Computed values

With DFT (PBEsol), we obtain for LiAg2Si (Fm-3m) a bulk modulus of 94 GPa.
With PET-OMAD-S (machine-learned potential), we obtain for fluorite CaF2 (at 16 GPa) a bulk modulus of 159 GPa. Experiment gives CaF2 (Fm-3m) at ambient pressure a bulk modulus of 84.5 GPa (298 K, ultrasonic pulse superposition).
Calculations on Mg4TlAg3 (Im-3m) with DFT (PBEsol) yield a bulk modulus of 64 GPa.
Calculations on Zn2SSe (P3m1) (-0.8% biaxial strain in the (0001) plane) with DFT (PBEsol) yield a bulk modulus of 75 GPa.
With PET-OMAD-S (machine-learned potential), we obtain for Cd2TeS (Cm) a bulk modulus of 48 GPa.
With DFT (PBEsol), we obtain for Li2PtGa (F-43m) a bulk modulus of 93 GPa.
With DFT (PBEsol), we obtain for MgCN2 (R-3m) a bulk modulus of 104 GPa.
With DFT (PBEsol), we obtain for Hf2ZrTaN4 (I-4m2) a bulk modulus of 298 GPa.
Calculations on WTiCSi (Pmm2) with DFT (PBEsol) yield a bulk modulus of 209 GPa.
With MACE-MPA-0 (machine-learned potential), we obtain for TiNbRu2 (P4/mmm) a bulk modulus of 221 GPa.
With DFT (PBEsol), we obtain for rock-salt MgO (+1.5% shear strain between [001] and [110]) a bulk modulus of 157 GPa. In the lab, unstrained MgO (Fm-3m) shows a bulk modulus of 167 GPa (room temperature or extrapolated to static limit).
With DFT (PBEsol), we obtain for KScO2 (R-3m) a bulk modulus of 107 GPa.
With DFT (PBEsol), we obtain for NaYS2 (R-3m) a bulk modulus of 49 GPa.
With DFT (PBEsol), we obtain for L12 Pt3In (Pm-3m) a bulk modulus of 229 GPa.
With DFT (PBEsol), we obtain for hexagonal MoP (at 6 GPa) a bulk modulus of 264 GPa. Measurements on MoP (WC-type hexagonal, P-6m2) find a bulk modulus of 213 GPa (powder, 300 K, high-pressure synchrotron XRD).
Calculations on ScAlGaN3 (P3m1) with DFT (PBEsol) yield a bulk modulus of 232 GPa.
With DFT (PBEsol), we obtain for NaCl-type SrTe a bulk modulus of 36 GPa. As measured, it has a bulk modulus of 39.5 GPa (powder).
Calculations on hexagonal LaBr3 (P63/m) with RPBE yield a bulk modulus of 22 GPa.
With DFT (PBEsol), we obtain for zinc-blende GaP a bulk modulus of 85 GPa. Measurements on it find a bulk modulus of 88.3 GPa.
Calculations on RuNiAl2 (Fm-3m) with PET-OMAD-S (machine-learned potential) yield a bulk modulus of 183 GPa.
Calculations on α-GeTe (R3m) (-0.8% biaxial strain in the (0001) plane) with DFT (PBEsol) yield a bulk modulus of 45 GPa. Experiment gives unstrained GeTe (R3m) a bulk modulus of 49.9 GPa.
Calculations on Ti2NbVN4 (Cmmm) with DFT (PBEsol) yield a bulk modulus of 317 GPa.
With PET-OMat-S (machine-learned potential), we obtain for TiPtCoAl (P4mm) a bulk modulus of 148 GPa.
Calculations on TaGaN2 (P3m1) with MACE-MPA-0 (machine-learned potential) yield a bulk modulus of 171 GPa.
Calculations on rock-salt CaSe (Fm-3m) with DFT (PBEsol) yield a bulk modulus of 52 GPa. In the lab, it shows a bulk modulus of 51 GPa (equation of state).
With DFT (PBEsol), we obtain for Pt (Fm-3m) a bulk modulus of 291 GPa. In experiments on it, the bulk modulus is 282.7 GPa (fcc, 300 K).
With DFT (PBEsol), we obtain for ScAlN2 (R-3m) a bulk modulus of 233 GPa.
With PET-OMat-S (machine-learned potential), we obtain for Ca2ZnP2 (I4/mmm) a bulk modulus of 41 GPa.
With DFT (PBEsol), we obtain for NbWC (P4/nmm) a bulk modulus of 295 GPa.
Calculations on YCu (R-3m) with PET-OMAD-S (machine-learned potential) yield a bulk modulus of 73 GPa. Experiment gives YCu (Pm-3m) a bulk modulus of 70.1 GPa (single crystal, from measured single-crystal elastic constants).
With DFT (PBEsol), we obtain for hexagonal La2O3 (P-3m1) (at 2 GPa) a bulk modulus of 132 GPa. In the lab, La2O3 (P-3m1) shows a bulk modulus of 102 GPa (powder, high-pressure X-ray diffraction).
With DFT (PBEsol), we obtain for NbHfCN (P4/mmm) a bulk modulus of 298 GPa.